First-principles data

Within SevenNet-0 (machine-learned potential), tungsten phosphide in P-6m2 is found to have a lowest optical phonon frequency at Γ (imaginary shown as negative) of 221.4 cm^-1.
HgY in Pm-3m (on the lattice of CaHg) was studied in MACE-MPA-0 (machine-learned potential), where its longitudinal sound speed in the polycrystalline material equals 2.877 km s⁻¹, its polycrystalline transverse sound velocity equals 1.497 km s⁻¹ and its Debye characteristic temperature from elastic data equals 165.2 K.
Experimentally, NbC (Fm-3m) has a bulk modulus of 300 GPa (ultrasonic). rock-salt NbC in Fm-3m was studied in DFT (LDA), where its K0 equals 336 GPa.
Within MACE-MPA-0 (machine-learned potential), WAs in I4_1md is found to have a G_Hill of 85.74 GPa, a polycrystalline Young's modulus (Hill) of 225.9 GPa, an elastic modulus C11 of 350.4 GPa, an elastic modulus C12 of 229.7 GPa, an elastic modulus C13 of 135.2 GPa and an elastic modulus C33 of 238.1 GPa.
Pt2CoFe in Fm-3m was studied in DFT-PBEsol (remark: not the ground state), where its magnetic moment equals 1.4 μB/atom.
Within DFT (LDA), GeMo2SnTe6 in R3 (-1.5% biaxial strain in the (0001) plane) is found to have a magnetic moment of 0.0 μB/atom.
Within MS2, inverse perovskite InTi3C is found to have an average DOS within approximately ±0.2 eV of the Fermi level of 0.633 states/eV per atom.
Within SCAN, VCrSe2 in C2/m (+2% biaxial strain in the (001) plane) is found to have a computed bandgap energy of 0.0 eV.
Co3Fe5 in Im-3m (+0.8% biaxial strain in the (001) plane) was studied in SevenNet-l3i5 (machine-learned potential), where its average volume per atom equals 11 Å³ per atom.
Within PBE+D3(BJ), GaIn3Se3S in P3m1 is found to have a ΔEf of -0.5 eV atom⁻¹.
In experiments on SnNiNd (Pnma), the volume is 21.29 Å³/atom (diffraction). SnNiNd in Pnma was studied in DFT-PBE, where its average volume per atom equals 22 Å³ per atom.
Measurements on unstrained CrTe (NiAs type, P63/mmc) find an ordered moment of 2.45 μB (for Cr). NiAs-type chromium monotelluride (-2% biaxial strain in the (0001) plane) was studied in DFT-PBEsol, where its average DOS within approximately ±0.2 eV of the Fermi level equals 0.743 states/eV per atom, its Fermi velocity averaged over the Fermi surface equals 3.594 10⁵ m/s, its spin polarisation in the vicinity of the Fermi level equals 33.46 %, its largest atomic spin magnetic moment equals 2.948 Bohr magnetons, its strain energy equals 6.356 meV/atom and its mean in-plane stress (negative in compression) equals -2.265 GPa.